zinc-blende GaP (F-43m), at 0.5 GPa by RPBE -> atomic volume 22 Å³/atom; vs experiment: GaP (F-43m) at ambient pressure: volume 20.24 Å³/atom (diffraction)
BeTe (F-43m) by GW (G0W0 from PBEsol) -> calculated band gap 2.7 eV; vs experiment: band gap 2.8 eV
CsCl-type CoAl, under 9 GPa by GGA-PBEsol -> unit cell dimension a 2.783 Å, ρ_calc 6.622 g/cc, average nearest-neighbour interatomic distance 2.410 Å, minimum distance from Al to its nearest neighbors 2.410 Å, d_max from Al to its first coordination shell 2.410 Å, relative volume change -4.106 %; vs experiment: CoAl (B2, Pm-3m) at ambient pressure: density 6.14 g/cm³ (from lattice parameters); CoAl (β, B2, CsCl type, Pm-3m) at ambient pressure: a = 2.88 Å (phase in Co-Al-W alloys)
body-centered cubic Na, body-centred cubic before optimization by WC -> calculated band gap 0.0 eV; vs experiment: band gap 0 eV (bcc, a metal, no gap)
Ag₄Br₃Cl (#221) by optB88-vdW -> formation energy referenced to the Fm3̄m phases of AgCl and AgBr 5.383 meV per atom
Hg₂Ge (#225) by DFT-LDA -> electronic density of states near the Fermi level (within about 0.2 eV) 0.376 states/eV per atom, Fermi-surface average of v_F 9.479 10⁵ m/s
fluorite CaF₂ by GGA-PBEsol -> calculated smallest valence-to-conduction band gap at the same k-point 7.466 eV; vs experiment: smallest direct gap 12.1 eV (far-UV reflectance)
SrSn₂P₂ (#164) by GGA-PBEsol -> atomic volume 26 Å³/atom
RuCuAl₂ (#123) by PET-OMAD-S (machine-learned potential) -> isotropic shear modulus μ (Hill approximation) 85.78 GPa, E_VRH 218.2 GPa, elastic constant C11 240.5 GPa, elastic constant C12 125.3 GPa, elastic constant C13 111.2 GPa, elastic constant C33 259.3 GPa
gamma-MoC (P-6m2) by r²SCAN -> atomic volume 10 Å³/atom
cubic BAs, +1.5% biaxial strain parallel to (001) by GFN1-xTB (tight binding) -> calculated band gap 1.0 eV; vs experiment: unstrained BAs (zincblende, F-43m): band gap 1.82 eV
TiO₂ (#62) by GGA-PBEsol -> polycrystalline shear wave velocity 2.978 km/s, θ_D from elastic constants 390.7 K; vs experiment: TiO2 (phase not stated): transverse speed of sound 5.13 km/s (298 K), Debye temperature 758 K (approximate)
zinc blende ZnS by rSCAN -> calculated band gap 2.7 eV; vs experiment: band gap 3.7 eV (295 K, optical transmission)
B1 CaSe, under 4 GPa by GGA-PBEsol -> atomic volume 24 Å³/atom
Be2C (Fm-3m), +0.8% uniaxial strain along [111] by GGA-PBEsol -> K_0 203 GPa
hcp Cd (P63/mmc) by AM05 -> electronic density of states near the Fermi level (within about 0.2 eV) 0.278 states/eV per atom
KYS₂ (#166), -0.75% biaxial strain parallel to (0001) by GGA-PBEsol -> relative change in the (0001) interplanar spacing 0.502 %
AuCu3-type YIn₃, +1.5% biaxial strain parallel to (001) by DFT-LDA -> electronic density of states near the Fermi level (within about 0.2 eV) 0.441 states/eV per atom, Fermi-surface average of v_F 7.197 10⁵ m/s, strain energy 4.523 meV per atom, average in-plane stress (σ_xx + σ_yy)/2 (tensile > 0) 2.027 GPa
CuRhO2 (C2/m) by DFT-LDA -> calculated band gap 0.7 eV; vs experiment: CuRhO2 (3-layer polytype, R-3m): band gap 1.9 eV (powder, absorption edge in diffuse reflectance)
NbWCo₆ (#187) by GGA-PBEsol -> lowest zone-centre optic mode frequency (negative when imaginary) 123.6 cm^-1, basal-plane resistivity due to electron-phonon scattering at room temperature 17.21 μΩ cm, phonon resistivity ρ_ph parallel to c at room temperature 10.99 μΩ cm, electron-phonon coupling constant λ 0.213, electron mean free path at room temperature 8.420 nm
CdZn₂Se₃ (#119) by HSE06@PBE -> calculated band gap 1.9 eV
Tl₂CdCl₄ (#139) by WC (remark: doubtful) -> harmonic average of the effective mass of holes over crystal directions 0.749 m_e
tetragonal PbTiO₃ (#99) by GGA-PBEsol (remark: doubtful) -> lattice constant c 4.260 Å, minimum distance from O to its nearest neighbors 1.763 Å; vs experiment: a = 3.899, c = 4.153 Å (tetragonal perovskite)
RuOs3Al8 (Immm) by PET-OMAD-S (machine-learned potential) -> polycrystalline shear wave velocity 3.593 km/s, θ_D from elastic constants 494.9 K
B2 PdCu, -1.5% biaxial strain parallel to (110) by DFT-LDA (remark: doubtful) -> electronic density of states near the Fermi level (within about 0.2 eV) 0.676 states/eV per atom
rock-salt RbF (Fm-3m) by GGA-PBEsol -> electron effective mass m* 0.47 m_e
Co3NiAl4 (Im-3m) by GGA-PBE -> electronic density of states near the Fermi level (within about 0.4 eV) 0.527 states/eV per atom, spin polarisation in the vicinity of the Fermi level 13.97 %, maximum local spin moment 0.225 μ_B
ScPbSe₂ (#123) by GGA-PBEsol -> calculated band gap 0.0 eV
NaGe₂ (#164), in the SrGe₂ lattice by DFT-LDA (remark: without LO-TO splitting) -> top zone-centre optical mode 241 cm^-1
wurtzite AlN, +3% biaxial strain parallel to (0001) by PET-OMAD-S (machine-learned potential) -> strain energy 23.85 meV per atom, average in-plane stress (σ_xx + σ_yy)/2 (tensile > 0) 11.50 GPa
Hg₄Te₃Se (#215) by Stillinger-Weber (force field) -> polycrystalline shear wave velocity 1.368 km/s, θ_D from elastic constants 143.8 K
BGaP₂ (#115) by GGA-PBEsol -> ρ_calc 3.828 g/cc, average nearest-neighbour interatomic distance 2.102 Å, unit cell dimension a 3.470 Å, lattice constant c 5.131 Å, mean bond length between the B site and its 4 nearest neighbours 2.040 Å